Simulation summary

LDA predicts that the (11-20) Al2PAs surface in R3m (13.8 Å thick layer) (remark: doubtful: it includes the strain energy of another functional's geometry) has a surface energy of 1.02 J/m².
LDA gives the (110) surface of HfTi3 in P4/mmm (4.2 Å film) (remark: doubtful: it includes the strain energy of another functional's geometry) a surface energy of 1.76 J/m².
PBEsol+D3 predicts that the (001) B1 aluminium nitride surface (10.1 Å thick layer) has a calculated band gap of 3.54 eV. In experiments on bulk AlN (hexagonal), the band gap is 6.2 eV (300 K, direct).
PBE predicts that a (10-10)-oriented slab of GaAl (film thickness ~8 Å, {211}-oriented with respect to the parent cubic axes, In in place of the outermost Al) has a work function of 3.94 eV.
PBEsol predicts that a (001)-oriented slab of K (elemental potassium) (film thickness ~8 Å) has a work function of 2.14 eV.
r2SCAN gives Ir3RuRh6Ni2Al12 in Fmm2 a density of states within about 0.4 eV of the Fermi level of 0.303 states/eV per atom and an energy of mixing from Ru2Rh3NiAl6 and Ir2Rh3NiAl6 in the Pmmm structure of -9.778 meV/atom.
HSE06@PBE predicts that the (010) surface of InGaAlN3 in Cm (6.5 Å film) has a calculated band gap of 2.33 eV.
MACE-MPA-0 (machine-learned potential) gives the (11-20) CdZn3O4 surface in P3m1 (6.6 Å thick layer) a surface energy of 0.72 J/m².
PBE predicts that the (010) surface of WMoSi4 in Cmmm (11.8 Å film) has a work function of 4.46 eV.
PBE+U predicts that Se_Cl in a sheet of CrOCl (chromium(III) oxide chloride) (25% Se substitution) (remark: doubtful) has an electron affinity of 5.56 eV.
r2SCAN gives the (001) C11b moly disilicide surface (15.6 Å thick layer) a work function of 4.58 eV. Experiment gives MoSi2 (I4/mmm) a work function of 4.5 eV (approximate mid-value of reported values).
PBE gives SiC (carborundum) in C2 a density of states within about 0.4 eV of the Fermi level of 0.196 states/eV per atom.
PBE predicts that the (110) surface of NiCuAl2 in P4/mmm (6.1 Å film) has a work function of 4.69 eV.
PBEsol predicts that the (110) rock-salt lithium chloride surface in Fm-3m (3.6 Å thick layer) has an ionization potential of 7.00 eV.
PBE predicts that the (001) surface of rock-salt InN in Fm-3m (16.3 Å film) (remark: doubtful: it includes the strain energy of another functional's geometry) has a surface energy of 0.66 J/m².
MEAM (force field) gives NiPd in P-3m1 a volume of 13.1 Å³ per atom.
r2SCAN predicts that the (110) TiRu2Al surface in P4/mmm (10.7 Å thick layer) has a work function of 4.65 eV.
WC gives L10 iron platinum a net magnetic moment of 1.59 μB per atom. Experimentally, it has a net moment of 1.7 μB/atom.
optB88-vdW gives a 2D form of GeBiSbTe4 in R3m (number of layers: 2) (remark: doubtful) an ionization potential of 5.36 eV.
r2SCAN gives the (110) chalcopyrite silver thioaluminate surface (9.9 Å thick layer) an ionization potential of 6.26 eV.
r2SCAN gives the (110) Ge3Sn surface in C2/m (H-terminated 11.9 Å slab) an ionization potential of 4.54 eV.
PBE predicts that the (11-20) InScO3 surface in R3c (8.2 Å thick layer) has a calculated band gap of 1.98 eV.
SevenNet-0 (machine-learned potential) predicts that Sn2Si3C5 in P3m1 has an elastic constant C44 of 89.09 GPa.
PBEsol gives V_Al× in GaAl3N4 in P-43m (simulation box of 32 atoms) a net spin moment of the cell of 3 μB and a largest spin moment on one atom of 0.444 μB.